Simulation summary

[DFT-r2SCAN] Fe8Co4SnGe3 in P-43m: volume = 12.0 Å³/atom
[WC] HfZrCo2Ni2Zn2 in P-4m2 (remark: doubtful: it includes the strain energy of another functional's geometry): formation energy from the elements = -0.39 eV/atom
[DFT-PBEsol] ferberite (FeWO4) in P2/c, +2.25% biaxial strain in the (001) plane, other dimensions held: net spin moment = 0.67 μB/atom
[DFT-r2SCAN] calcite-type FeBO3 in R-3c: volume = 8.9 Å³/atom; vs experiment: volume = 8.95 Å³/atom (diffraction)
[PBEsol+DMFT] Mn3Ge in Pm-3n, lattice parameters set to Mo3Ge values: maximum long-time d-shell magnetic moment in the paramagnetic phase = 3.243 μB, max. instantaneous d moment = 3.475 μB
[MACE-MPA-0 (machine-learned potential)] Fe5Cd in Cmmm: bulk elastic modulus = 147 GPa
[DFT-HSE06] MnInAsSe in R3m (remark: not the ground state): net spin moment = 1.25 μB/atom
[DFT-r2SCAN] SiAs2O7 in P63/m: calculated direct gap Eg,dir = 4.062 eV
[DFT-r2SCAN] SrPd3B in Imma: density ρ = 7.601 g/cm³, mean NN distance = 2.389 Å, lattice parameter a = 5.455 Å, unit-cell edge length b = 7.322 Å, c-axis lattice parameter = 9.140 Å, mean distance d_avg of the 2 nearest atoms from the Pd site = 2.194 Å
[DFT-PBEsol] CuO in P42/mmc, +0.75% (110) biaxial strain: volume = 10.8 Å³/atom; vs experiment: unstrained CuO (C2/c): volume = 10.13 Å³/atom (diffraction)
[DFT-r2SCAN] HfTiMo2Si4 in Pmm2, under an applied pressure of 4.5 GPa: maximum distance from Hf to its first-shell neighbors = 3.150 Å, volumetric change = -2.655 %
[DFT (LDA)] Fe2Ni3Ge in P-3m1 (remark: doubtful: the cells may differ in a second way, such as a distortion that only some of them made, so their differences needn't come from the stated change): near-Fermi-level density of states (DOS, window half-width ≈ 0.4 eV) = 0.944 states/eV per atom, electron spin polarization in an energy window around EF = -23.57 %, largest atomic spin magnetic moment = 2.476 μB
[DFT-PBEsol] Ag2CdSiSTe3 in Cm: formation energy from the elements = -0.18 eV/atom
[DFT-PBEsol] Ta8CP3 in P422: calculated energy gap = 0.00 eV
[DFT-HSE06] Pb7SiC4 in P3m1, under an applied pressure of 2 GPa: near-Fermi-level density of states (DOS, window half-width ≈ 0.4 eV) = 0.255 states/eV per atom
[DFT (LDA)] CrFI2 in Immm (remark: doubtful: it includes the strain energy of another functional's geometry): formation energy from the elements = -1.31 eV/atom
[r²SCAN+D3(BJ)] C20H14N2O2 in P-1 (remark: doubtful: it includes the strain energy of another functional's geometry): formation energy from the elements = -0.13 eV/atom
[MACE-MPA-0 (machine-learned potential)] La2Cu2S5 in P42/m (remark: without LO-TO splitting): highest-frequency Γ mode without LO–TO splitting = 312 cm^-1
[r²SCAN+D3(BJ)] HfTiSSe2Te in Pm, +6.75% shear, axes [001] and [010]: shear stress component = 2.916 GPa
[PET-MAD-S 1.6 (machine-learned potential)] SrLa2Al2Ge4 in P1, P1 order: polycrystalline transverse sound velocity = 2.309 km s⁻¹, ΘD (elastic) = 267.1 K
[PBEsol+DMFT] IrNi5 in P-62m: maximum long-time d-shell magnetic moment in the paramagnetic phase = 0.285 μB, max. instantaneous d moment = 1.061 μB, quasiparticle mass renormalisation = 1.750
[DFT-PBEsol] Ni2Co3Pd2 in C2/m: volume = 11.7 Å³/atom
[DFT-HSE06] TiCuAl in Imma: near-Fermi-level density of states (DOS, window half-width ≈ 0.2 eV) = 0.359 states/eV per atom, electron spin polarization in an energy window around EF = 12.18 %, largest atomic spin magnetic moment = 1.174 μB
[DFT-r2SCAN] Pt4PdNi in Cmmm: volume = 14.9 Å³/atom
[DFT-HSE06] Ge6SSe3Te2 in P3m1, +3% equibiaxial strain in (0001), other strain components zero: calculated energy gap = 0.99 eV
[PET-OMAD-S+D3(BJ) (machine-learned potential)] BaCaSeTe in P2/m, Pm ordered phase, 67% dissimilar pairs: energy per atom referenced to the R3m atomic arrangement = 27.49 meV atom⁻¹
[DFT-PBEsol] TiMo4 in C2/m: near-Fermi-level density of states (DOS, window half-width ≈ 0.2 eV) = 0.605 states/eV per atom
[HSE06+D3(BJ)] C40H42 in P-1: calculated direct gap Eg,dir = 2.273 eV; vs experiment: C40H42 (P-1): optical gap = 2.47 eV (film, optical absorption onset)
[DFT-r2SCAN] VTi2Si3C6 in P3m1, at 8 GPa: lattice parameter a = 3.127 Å, c-axis lattice parameter = 15.64 Å, density ρ = 3.799 g/cm³, mean NN distance = 1.898 Å, shortest Si nearest-neighbour distance = 1.862 Å, maximum distance from Si to its first-shell neighbors = 1.897 Å
[DFT-r2SCAN] Cr3Si-type V3Pt: near-Fermi-level density of states (DOS, window half-width ≈ 0.2 eV) = 1.373 states/eV per atom
[DFT-r2SCAN] CrAs2 in Pnnm (remark: not the ground state): net spin moment = 0.96 μB/atom
[HSE06@PBE] ZrO2 in Pnma: calculated direct gap Eg,dir = 6.234 eV; vs experiment: ZrO2 (monoclinic, P21/c): smallest direct gap = 5.3 eV (electron energy loss spectroscopy)